ordered Mg₀.₇₅Zn₀.₂₅O (space group R3̄m) by sX-LDA -> calculated band gap Eg 5.11 eV
scheelite VScO₄, under biaxial strain of +1% in the (110) plane by DFT (LDA) -> calculated band gap Eg 2.19 eV; vs experiment: unstrained VScO4 (I41/amd): optical gap = 3.49 eV (77 K, lowest band of the luminescence excitation spectrum)
InPd₂Pt₂ (space group Immm) by r2SCAN-L -> calculated band gap Eg 0.00 eV
Fe2Pd5Pt (space group I4/mmm) by DFT-HSE06 -> calculated band gap Eg 0.00 eV
LaAgO₂ (space group R3̄m) by optPBE-vdW -> calculated band gap Eg 2.90 eV
B20 CoSi (space group P2₁3), ε_[110] = +2.4%, uniaxial by DFT-PBEsol -> calculated band gap Eg 0.00 eV
CsCl₃ (space group R3̄m) by vdW-DF3-opt1 -> calculated band gap Eg 2.36 eV
TaAu4 (space group C2/m), on the lattice of VAu4 by vdW-DF-C09 -> calculated band gap Eg 0.00 eV
TiSi₂C₃ (space group P3m1) by DFT-HSE06 -> calculated band gap Eg 1.99 eV
ZnPtZr₆ (space group Pm3̄) by HISS -> calculated band gap Eg 0.00 eV
AlNbN₂ (space group P3m1) by HISS+SOC -> calculated band gap Eg 0.00 eV
AlFeRh₂ (space group P4/mmm) by PBEsol+SOC -> calculated band gap Eg 0.00 eV
Pt₃La₄O₈ (space group I4/mmm), fixed La₄Ni₃O₈ cell by DFT-HSE06 -> calculated band gap Eg 0.00 eV
Zn2SSe (space group P3m1) by DD-RSH-CAM -> calculated band gap Eg 3.14 eV
CdO (space group Fm3̄m), under biaxial strain of -2.25% in the (110) plane by DFT-PBEsol -> calculated band gap Eg 0.00 eV; vs experiment: unstrained CdO (Fm-3m): optical gap = 2.5 eV
CuScO₂ (space group C2/m) by DFT-HSE06 -> calculated band gap Eg 3.63 eV; vs experiment: CuScO2 (phase not stated): optical gap = 3.3 eV
SnMgBr₆ (space group R3̄) by WC -> calculated band gap Eg 1.17 eV
AgCu₄Y (space group F4̄3m) by HISS -> calculated band gap Eg 0.00 eV
SnCu₂MgOSe₃ (space group Cm) by DFT-r2SCAN (remark: doubtful: the gap is so narrow that the bands may be crossed or inverted) -> calculated band gap Eg 0.03 eV
wurtzite AlN (space group P63mc), -2.4% biaxial strain in the (11-20) plane, other dimensions held by DFT (LDA) -> calculated band gap Eg 4.85 eV; vs experiment: unstrained AlN (P63mc): band gap = 5.9 eV
AlGa₃BP₅ (space group R3m) by AM05 -> calculated band gap Eg 0.78 eV
LaInAl2N4 (space group I-4) by DFT-HSE06 -> calculated band gap Eg 2.10 eV
Ti₃C₂N (space group I4/mmm), fixed Zr₃C₂N cell by DFT (LDA) -> calculated band gap Eg 0.00 eV
CuPd2Sn (space group Fm-3m) by DFT-HSE06 -> calculated band gap Eg 0.00 eV
zincblende MgTe by DFT-HSE06 -> calculated band gap Eg 3.27 eV; vs experiment: band gap = 3.5 eV (quoted in the Experimental column of Table 1)
Ca₄SrBaP₄ (space group C2/m) by DFT-HSE06 -> calculated band gap Eg 2.25 eV
Ru₅V (space group Cmmm), fixed VNi₅ cell by DFT-HSE06 -> calculated band gap Eg 0.00 eV
Ga₂MgTe₃Se (space group P1) by M06 -> calculated band gap Eg 2.89 eV
MnCoTe (space group F-43m), -1.5% uniaxial strain along [111] by TPSS -> calculated band gap Eg 0.00 eV
GaRh₂Mn (space group Fm3̄m) by PBEsol+SOC -> calculated band gap Eg 0.00 eV
fluorite-type PtAl2 (space group Fm-3m), +2.25% shear strain between [001] and [110] by r2SCAN+rVV10 -> calculated band gap Eg 0.00 eV; vs experiment: unstrained PtAl2 (Fm-3m): band gap = 0 eV (a metal, no gap)
TiF (space group R3̄m), under biaxial strain of +1% in the (0001) plane by vdW-DF2 -> calculated band gap Eg 0.00 eV